Simulation summary

yttrium scandium indium nitride (Y2ScInN4) in No. 8 by r2SCAN meta-GGA => total (electronic + ionic) dielectric constant 55
luzonite Ga3AlAs4 in P-43m by r2SCAN meta-GGA (remark: doubtful) => total (electronic + ionic) dielectric constant 13
scandium indium gallium oxide (Sc2InGaO6) in No. 146, +3% uniaxial strain along [1-100] by r2SCAN meta-GGA => total (electronic + ionic) dielectric constant 17
cadmium zinc telluride (CdZn2Te3) in No. 156, -1% uniaxial strain along [1-100] by DFT (PBE) (remark: doubtful) => total (electronic + ionic) dielectric constant 12
1T-hafnium disulphide, -1.5% biaxial strain in the (0001) plane, other dimensions held by PBE+D3(BJ) => total (electronic + ionic) dielectric constant 31 [lab value: unstrained HfS2 (CdI2 type, P-3m1): static permittivity = 23.1 (in the basal plane, 298 K, from oscillator fit to reflectance, infrared reflectance)]
Li8PbO6 (octalithium plumbate) in No. 148, +6.75% shear strain between [1-100] and [0001] by DFT (PBEsol) => total (electronic + ionic) dielectric constant 12
β-silicon nitride in No. 176, started as P63/m by DFT (PBE) => total (electronic + ionic) dielectric constant 8 [lab value: static permittivity = 9.12 (β, at 10 GHz)]
SnS2 (tin(IV) sulfide) in No. 122, +2.4% biaxial strain in the (001) plane by r2SCAN meta-GGA => total (electronic + ionic) dielectric constant 8 [lab value: unstrained SnS2 (P-3m1): static permittivity = 17.8 (in the basal plane)]
YInO3 (yttrium indium oxide) in No. 161 by DFT (PBEsol) => total (electronic + ionic) dielectric constant 14 [lab value: YInO3 (P63cm): static permittivity = 10 (295 K, impedance spectroscopy)]
half-Heusler lithium zinc phosphide, +2.25% uniaxial strain along [110] by DFT (PBEsol) => total (electronic + ionic) dielectric constant 16 [lab value: unstrained LiZnP (zincblende, F-43m): static permittivity = 9.6]
sulvanite-type Cu3TaS4 in P-43m by DFT (PBE) => total (electronic + ionic) dielectric constant 6
zinc-blende cadmium sulphide, at 4 GPa by DFT (PBEsol) (remark: doubtful) => total (electronic + ionic) dielectric constant 9 [lab value: CdS (P63mc) at ambient pressure: static permittivity = 9.02 (300 K, for shear acoustic mode)]
ZnCl2 in R-3m by r2SCAN+D3(BJ)-ATM => total (electronic + ionic) dielectric constant 9
RbO3Cl in R3m, +1.6% uniaxial strain along [1-100], other dimensions held by DFT (PBE) => total (electronic + ionic) dielectric constant 6
SnSiO4 in F-43m, at 1.5 GPa by DFT (PBEsol) => total (electronic + ionic) dielectric constant 4
In2Te5 in I4/m, +1.5% uniaxial strain along [001] by DFT (PBEsol) (remark: doubtful) => total (electronic + ionic) dielectric constant 24
wurtzite zinc telluride by DFT (PBEsol) (remark: doubtful) => total (electronic + ionic) dielectric constant 11 [lab value: ZnTe (zincblende, F-43m): static permittivity = 9.86 (infrared lattice spectra)]
antifluorite Li2S in Fm-3m, +2.4% biaxial strain in the (110) plane by DFT (PBE) => total (electronic + ionic) dielectric constant 8
Mg3CTe in Pm-3m, -0.8% biaxial strain in the (001) plane by DFT (PBEsol) (remark: doubtful) => total (electronic + ionic) dielectric constant 28
smithsonite (zinc carbonate) in No. 167 by DFT (PBEsol) => total (electronic + ionic) dielectric constant 10 [lab value: static permittivity = 9.58 (powder, coaxial line at 900 MHz)]
cesium indium oxide (CsInO2) in No. 194, at 16 GPa by DFT (PBEsol) => total (electronic + ionic) dielectric constant 10
vacancy-ordered double perovskite rubidium hexachloroplatinate(IV) in No. 225 by DFT (PBEsol) => total (electronic + ionic) dielectric constant 6
wurtzite GaN in P63mc, -0.75% biaxial strain in the (0001) plane by DFT (PBEsol) => total (electronic + ionic) dielectric constant 10 [lab value: unstrained GaN (P63mc): static permittivity = 8.9 (300 K)]
zinc-blende GaP in F-43m by DFT (PBEsol) => total (electronic + ionic) dielectric constant 13 [lab value: static permittivity = 11.1 (zincblende, 298 K)]